Computed values

According to TM, Re3Al2Si4 (C2) has a computed band-gap energy of 0.00 eV.
At the TM level, NdTaSbO (P4/nmm) shows a computed band-gap energy of 0.00 eV.
According to r²SCAN+D3(BJ)-ATM, MgZnO2 (I-42d) has a computed band-gap energy of 2.59 eV. In the lab, Mg0.5Zn0.5O (alloy) shows a band gap of 4.5 eV (film, metastable solid solution).
At the vdW-DF2 level, Zn2SiO4 (Pbam) shows a computed band-gap energy of 1.84 eV. Experiment gives Zn2SiO4 (willemite, R-3) a band gap of 5.4 eV.
At the r²SCAN+D3(BJ)-ATM level, GeSe2 (I-42d) (+3% biaxial strain in the (110) plane, other dimensions held) shows a computed band-gap energy of 2.12 eV. Experiment gives unstrained GeSe2 (amorphous) an optical gap of 2.2 eV (optical absorption).
At the DFT-r2SCAN level, TaRu5Si4 (P4/mmm) (2 GPa) shows a computed band-gap energy of 0.00 eV.
According to revPBE0, PbSn3S4 (Cmmm) has a computed band-gap energy of 0.40 eV.
At the HSE06+D3(BJ) level, VN2S6 (R3) shows a computed band-gap energy of 0.00 eV.
At the DFT-PBEsol level, ScTaO4 (I-4m2) shows a computed band-gap energy of 2.73 eV.
According to B1WC, Fr2MoAuI6 (Fm-3m) has a computed band-gap energy of 0.87 eV.
According to GW (G0W0 from r²SCAN), Ba2Ca4Se5S (C2) has a computed band-gap energy of 3.65 eV.
At the HSE03 level, In2Ga2NP2As (Pmm2) shows a computed band-gap energy of 0.00 eV.
At the DFT-HSE06 level, GaAlNP (R3m) (-1% (0001) biaxial strain) shows a computed band-gap energy of 0.00 eV.
At the DFT-HSE06 level, β-SrSi2 (I41/amd) shows a computed band-gap energy of 0.00 eV. Experimentally, SrSi2 (P4132) has a band gap of 0.04 eV (infrared optical conductivity).
According to TPSS, CdCN2 (C2/m) has a computed band-gap energy of 2.52 eV.
According to DFT-r2SCAN, WCo3Si4 (R3) has a computed band-gap energy of 0.00 eV.